Within PBE, CaMgH₄ (P2₁/m) is found to have a hole conductivity effective mass (directional harmonic mean) of 1.052 m₀, an isotropic shear modulus μ (Hill approximation) of 26.72 GPa, a Young's modulus E in the Hill approximation of 65.76 GPa, a ν_VRH of 0.230 and a longitudinal sound speed in the polycrystalline material of 6.570 km s⁻¹. Cs2PdCl6 (Fm-3m) was studied in PET-MAD-S 1.6 (machine-learned potential), where its average volume per atom equals 30.5 Å³/atom. Experiment gives KAuCl4 (P21/c) a = 8.619, b = 6.35, c = 12.169 Å (178 K, X-ray diffraction, on the paper's own axes). KAuCl₄ (potassium gold(III) chloride) (P2₁/c) was studied in PBE, where its lattice parameter a equals 9.146 Å, its length of lattice vector b equals 6.587 Å, its unit cell dimension c equals 12.49 Å and its angle between the a and c axes of the conventional cell equals 97.13 °. Within PBEsol, the (100) face of Fe₂Co₅ (C2/m) (12.2 Å film) is found to have a surface energy σ of 2.72 J m⁻². Within PBEsol, the (010) surface of Y2AlSnSi2 (C2/m) (4.2 Å film) is found to have a surface energy σ of 1.10 J m⁻². Within PBEsol, Hf_Ti in TiWSi₄ (F222) (1 in 6) is found to have a lattice parameter a of 4.668 Å, a length of lattice vector b of 8.225 Å, a unit cell dimension c of 8.552 Å, an average distance from the impurity site to the 14 nearest atoms of 2.833 Å and a relative change in volume per atom of 1.183 %. A 2D form of Hf₂ZrSe₆ (C2/m) (2 layers) was studied in HSE06@PBE, where its theoretical energy band gap equals 1.14 eV. A 2D form of ordered Zr₀.₅Ti₀.₅Se₂ (P2/m) (1 layer) was studied in PBE+D3(BJ), where its E_vac − EF equals 5.25 eV. Within optB88-vdW, ordered W₀.₅Mo₀.₅N (P6₃/mmc) is found to have a density of states within about 0.4 eV of the Fermi energy of 0.399 states/eV per atom. The (010) face of Ge₂BiSbTe₅ (Cm) (12.3 Å film) was studied in PBEsol, where its theoretical Eg (direct) equals 0.644 eV. As_Si in SrSi₂ (strontium disilicide) (P4₁32) (1 in 16) was studied in PBE (remark: doubtful: it includes the strain energy of another functional's geometry), where its energy of substitution equals -0.14 eV. Within PBE+D3, HgZnSnSe₂S₂ (C2) (remark: doubtful: it includes the strain energy of another functional's geometry) is found to have a formation energy referenced to the I-4 phases of HgZnSnS₄ and HgZnSnSe₄ of -35.78 meV per atom.